First-principles data

According to vdW-DF3-opt2, monoclinic SrY2Se2S2 [P2] (2 + 2 superlattice) has a hole conductivity effective mass (directional harmonic mean) of 0.624 m₀.
According to TASK, orthorhombic InGaBiAs [Pmm2] (1 + 1 superlattice) has an electronic density of states near the Fermi level (within about 0.4 eV) of 0.040 states/eV per atom.
At the BEEF-vdW level, tetragonal ZrTa2N [P4/nmm] shows a computed bandgap energy of 0.00 eV.
According to optB86b-vdW, tetragonal NbMo3 [P4/mmm] has a ΔE_f of -0.08 eV per atom.
At the HISS level, FeIr4ZnGa2 [P4/mmm] shows an electronic density of states near the Fermi level (within about 0.4 eV) of 0.129 states/eV per atom, a spin polarisation near the Fermi level of 18.39 % and a highest spin magnetic moment among all atomic sites of 3.704 μ_B.
At the PBEsol+DMFT level, TaMoC2 [P-6m2] (1 + 1 superlattice) shows a maximum long-time d-shell magnetic moment in the paramagnetic phase of 0.071 μ_B, a maximum equal-time d-shell moment of 1.706 μ_B and a m*/m_band of 1.024.
According to HSE, tetragonal Pd2AgHg [P4/mmm] has a ΔE_f of -0.28 eV per atom.
Measurements on GeS (Pnma) find a density of 4.24 g/cm³ (orthorhombic, single crystal, calculated from X-ray cell) and a = 10.481, b = 3.646, c = 4.299 Å (diffraction, on the paper's own axes). At the r2SCAN+rVV10 level, orthorhombic GeS shows a D_calc of 4.142 g/cm3, an average nearest-neighbor distance of 2.423 Å, a cell parameter a of 10.56 Å, a unit cell dimension b of 3.603 Å, a lattice parameter c of 4.414 Å and a mean separation ⟨d⟩ between germanium and its 3 closest neighbors of 2.428 Å.
At the r²SCAN level, HfZrB [P2/c] (2 + 2 superlattice) (remark: doubtful: the result may have an error that comes from the set-up or the analysis) shows a mean separation ⟨d⟩ between zirconium and its 6 closest neighbors of 2.825 Å and a mean separation ⟨d⟩ between hafnium and its 6 closest neighbors of 2.805 Å.
According to r²SCAN, orthorhombic NiPtAl4 [Pmmn] (2 + 2 superlattice) has a bulk modulus of 132 GPa.
At the GGA-PBEsol level, cubic Ti2C shows a ΔE_f of -0.72 eV per atom.
According to r²SCAN, monoclinic IrRhCo8 [P21/m] (2 + 2 superlattice) (remark: doubtful: it includes the strain energy of another functional's geometry) has a ΔE_f of 0.03 eV per atom.
According to optPBE-vdW, WPtRhCo [Ama2] (1 + 1 superlattice) has an electronic density of states near the Fermi level (within about 0.4 eV) of 0.857 states/eV per atom, a spin polarisation near the Fermi level of -10.82 % and a highest spin magnetic moment among all atomic sites of 0.817 μ_B.
At the r2SCAN+rVV10 level, a sheet of SnZnS2 (two layers, parallel, S over a hollow) shows an electronic density of states near the Fermi level (within about 0.2 eV) of 0.225 states/eV per atom and a bilayer E_bind per unit area of 0.336 J/m^2.
Experiment gives MgGeO3 (phase not stated) a formation enthalpy of -1208.3 kJ/mol (298 K). At the GGA-PBEsol level, post-perovskite MgGeO3 shows a ΔE_f of -2.15 eV per atom.
At the r²SCAN level, tetragonal RuInSn [P4/nbm] (2 + 2 superlattice) shows a V/N of 20.3 Å³ per atom.
At the GGA-PBEsol level, ZrMnZn3Cu [R3m] shows an electronic density of states near the Fermi level (within about 0.4 eV) of 0.611 states/eV per atom, a spin polarisation near the Fermi level of -82.30 % and a highest spin magnetic moment among all atomic sites of 2.811 μ_B.
At the SevenNet-0 (machine-learned potential) level, In4P2AsSb [I-4] shows an isotropic shear modulus μ (Hill approximation) of 16.26 GPa, a Hill-averaged Young's modulus of 43.39 GPa, an elastic modulus C11 of 62.19 GPa, an elastic modulus C12 of 34.49 GPa, an elastic modulus C13 of 35.09 GPa and an elastic modulus C33 of 59.58 GPa.
According to PET-MAD-S 1.6+D3(BJ) (machine-learned potential), SiGeS4 [P21] has a V/N of 23.7 Å³ per atom.
According to mTASK, a freestanding sheet of MnSeTe (two layers, parallel, Se over Se) (remark: doubtful) has a work function of 4.62 eV.
According to GGA-PBEsol, monoclinic Ta6FeRu [C2/m] (2 + 2 superlattice) has an elastic-constant Debye temperature T_D of 311.9 K.
At the PET-OMat-S (machine-learned potential) level, tetragonal MnCo3Al4 [P4/mmm] shows a V/N of 11.9 Å³ per atom.
At the GGA-PBEsol level, monoclinic CrIrCo [P21/m] shows a computed bandgap energy of 0.00 eV.
Measurements on Ca3Si0.5Ge0.5O (alloy, Pnma) find a band gap of 0.84 eV (diffuse reflectance). At the r²SCAN level, tetragonal ordered Ca3Si0.5Ge0.5O [P4/mmm] (2 + 2 superlattice) shows a computed bandgap energy of 0.20 eV.
According to r²SCAN, EuCaMgPAs [Cmc21] (remark: doubtful: it includes the strain energy of another functional's geometry) has a ΔE_f of -1.27 eV per atom.
According to HSE, orthorhombic InBAl4P2Sb4 [Pmm2] (2 + 2 superlattice) (remark: doubtful) has a computed bandgap energy of 0.26 eV.
According to LDA, Co2NiAl [Fm-3m] (remark: doubtful: it includes the strain energy of another functional's geometry) has a ΔE_f of -0.26 eV per atom.
According to TPSS, tetragonal BaPdAgSb2 [P4/nmm] has an electronic density of states near the Fermi level (within about 0.4 eV) of 0.359 states/eV per atom.
According to r²SCAN, monoclinic Pt2Cu3Au3 [P2/c] (2 + 2 superlattice) has a V/N of 14.9 Å³ per atom.
At the r²SCAN level, ScInTe2 [P-3m1] (3 + 3 superlattice) shows a D_calc of 5.627 g/cm3, an average nearest-neighbor distance of 2.999 Å, a cell parameter a of 4.218 Å, a lattice parameter c of 23.84 Å, a mean separation ⟨d⟩ between scandium and its 6 closest neighbors of 2.964 Å and a mean separation ⟨d⟩ between indium and its 6 closest neighbors of 3.357 Å.
According to MS2, orthorhombic B2SbP [Pmc21] (remark: doubtful: it includes the strain energy of another functional's geometry) has a ΔE_f of -0.01 eV per atom.
As measured, FePt3 (Pm-3m) has an ordered moment of 3.3 μB (Cu3Au type, for Fe, 0 K, saturation moment). As measured, FePt3 (chemically disordered, Fm-3m) has a magnetic anisotropy constant of 0.006 MJ/m³ (film, uniaxial Ku, disordered by ion irradiation). At the GGA-PBEsol level, L12 FePt3 [Pm-3m] (remark: not the ground state) shows an electronic density of states near the Fermi level (within about 0.4 eV) of 1.115 states/eV per atom, a spin polarisation near the Fermi level of -39.78 %, a highest spin magnetic moment among all atomic sites of 3.197 μ_B, a magneto-crystalline anisotropy energy per atom (positive values indicate an easy axis) of 0.000 meV per atom and a K_u of 0.000 MJ/m³.